Computed values

PBEsol+D3(BJ)+SOC gives rock-salt calcium telluride in Fm-3m, no. 225 (at 2 GPa) a cell volume per atom of 28.6 Å3/atom. In the lab, CaTe (Fm-3m) at ambient pressure shows a volume of 31.93 Å³/atom (diffraction).